Simulation summary

[r2SCAN meta-GGA] potassium lanthanum silver sulfide KLa₂AgS₄ [R3m, rhombohedral]: volume = 28 Å³ per atom
[r2SCAN+rVV10] lead hafnium oxide PbHfO₄ [I4₁/a, tetragonal]: volume = 12 Å³ per atom
[rev-vdW-DF2] ClInO₂Pb [I4mm, tetragonal]: volume = 19 Å³ per atom
[r2SCAN meta-GGA] Ruddlesden-Popper cesium tetrachlorocadmate: volume = 34 Å³ per atom [experimental value: volume 33.36 Å³/atom (diffraction)]
[HSE06+D3] I₂S₂Ta [C2/m, monoclinic]: volume = 27 Å³ per atom
[r2SCAN meta-GGA] O₄SbSc [P2/c, monoclinic]: volume = 12 Å³ per atom
[r2SCAN meta-GGA] calcium palladium antimonide CaPdSb [F-43m, cubic]: volume = 24 Å³ per atom
[r2SCAN meta-GGA] Ba₂BiCaI₄Li [Cmc2₁, orthorhombic]: volume = 39 Å³ per atom
[r2SCAN meta-GGA] Ge₂N₃Ti₄ [P6₃/mmc, hexagonal]: volume = 12 Å³ per atom
[HSE06 hybrid DFT] copper gold scandium oxide Cu₄AuSc₅O₁₀ [P-1, triclinic]: volume = 13 Å³ per atom
[r2SCAN+U] strontium nickel cobalt oxide Sr₂NiCoO₆ [P-3m1, trigonal]: volume = 12 Å³ per atom
[r2SCAN+rVV10] 1T-platinum diselenide: volume = 21 Å³ per atom [experimental value: volume 20.18 Å³/atom (diffraction)]
[r2SCAN+rVV10] α-zirconium nitride iodide: volume = 24 Å³ per atom
[r2SCAN meta-GGA] glaserite-type Cs₁.₅Na₀.₅MoO₄: volume = 20 Å³ per atom
[r2SCAN meta-GGA] yttrium nickel carbide YNiC₂ [Amm2, orthorhombic]: volume = 12 Å³ per atom
[r2SCAN+rVV10] La-Ir compound LaIr [P4/mmm, tetragonal]: volume = 23 Å³ per atom
[r2SCAN meta-GGA] hafnium phosphide Hf₃P₂ [Pnma, orthorhombic]: volume = 18 Å³ per atom [experimental value: volume 17.84 Å³/atom (293 K, diffraction)]
[r2SCAN+rVV10] barium platinum hydride Ba₂PtH [P3m1, trigonal]: volume = 32 Å³ per atom
[r2SCAN meta-GGA] barium palladium hydride Ba₂PdH [Fd-3m, cubic]: volume = 30 Å³ per atom
[DFT (PBE)] lanthanum rhodium arsenide LaRhAs [I4₁md, tetragonal]: volume = 22 Å³ per atom [experimental value: volume 21.84 Å³/atom (diffraction)]
[r2SCAN meta-GGA] niobium monoxide (NbO) [Pm-3m, cubic]: volume = 12 Å³ per atom [experimental value: volume 12.44 Å³/atom (diffraction)]
[r2SCAN meta-GGA] barium metatantalate (BaTa₂O₆) [Amm2, orthorhombic]: volume = 15 Å³ per atom
[r2SCAN+rVV10] fluorite-type barium bromide [Fm-3m, cubic]: volume = 38 Å³ per atom [experimental value: BaBr2 (Pnma): volume 33.90 Å³/atom (diffraction)]
[r2SCAN meta-GGA] Ho2NiBi4 [P-4m2]: volume = 27 Å³ per atom
[r2SCAN+rVV10] H₄I₄K₃N [I-43m, cubic]: volume = 26 Å³ per atom
[r2SCAN meta-GGA] dysprosium(III) sulfide (Dy₂S₃) [Pnma, orthorhombic]: volume = 21 Å³ per atom [experimental value: volume 21.40 Å³/atom (diffraction)]
[r2SCAN meta-GGA] lithium magnesium aluminum fluoride LiMgAlF₆ [R3, rhombohedral]: volume = 11 Å³ per atom
[r2SCAN+rVV10] rhombohedral perovskite lanthanum aluminate: volume = 11 Å³ per atom [experimental value: volume 10.85 Å³/atom (diffraction)]
[r2SCAN meta-GGA] CsLi3F4 [P-62c]: volume = 15 Å³ per atom
[r2SCAN meta-GGA] TiNb5B6S6 [P31m]: volume = 14 Å³ per atom
[vdW-DF3-opt2] MgAl2Te4 [R3m]: volume = 31 Å³ per atom
[r2SCAN meta-GGA] actinium ruthenium silicide AcRuSi₃ [I4mm, tetragonal]: volume = 19 Å³ per atom